BiMn(AsO4)2 in #119
functional: r²SCAN+U
K0: 118 GPa

Ta6WMo in I4/mmm
functional: r²SCAN
K0: 221 GPa

Ti2CuSb3 in #115
functional: r²SCAN
K0: 101 GPa

Y5As4Te in #12
functional: r²SCAN+rVV10
K0: 81 GPa

Pd5InSe in #123
functional: r²SCAN
K0: 145 GPa

manganese oxyhydroxide in #62
functional: r²SCAN+U
K0: 96 GPa
measured: bulk modulus 84 GPa (powder, energy-dispersive XRD in a multi-anvil press)

Mg5Ni9P7 in P-6
functional: r²SCAN
K0: 145 GPa

Mn6GaAl in #123
functional: r²SCAN
K0: 83 GPa

CuMgGe2O6 in #15
functional: r²SCAN
K0: 108 GPa

Sr2MgPt3Zn4 in #115
functional: r²SCAN
K0: 81 GPa

NbRuRhAu in #47
functional: r²SCAN
K0: 249 GPa

BaSrPd4Ge2 in #187
functional: r²SCAN
K0: 68 GPa

Hf2Ni2AlBi in #122
functional: r²SCAN
K0: 130 GPa

Mg2ZnGa in #123
functional: r²SCAN
K0: 55 GPa

Y6SnTe3Se2 in #12
functional: r²SCAN+rVV10
K0: 69 GPa

LaYIr2Al in #44
functional: r²SCAN
K0: 116 GPa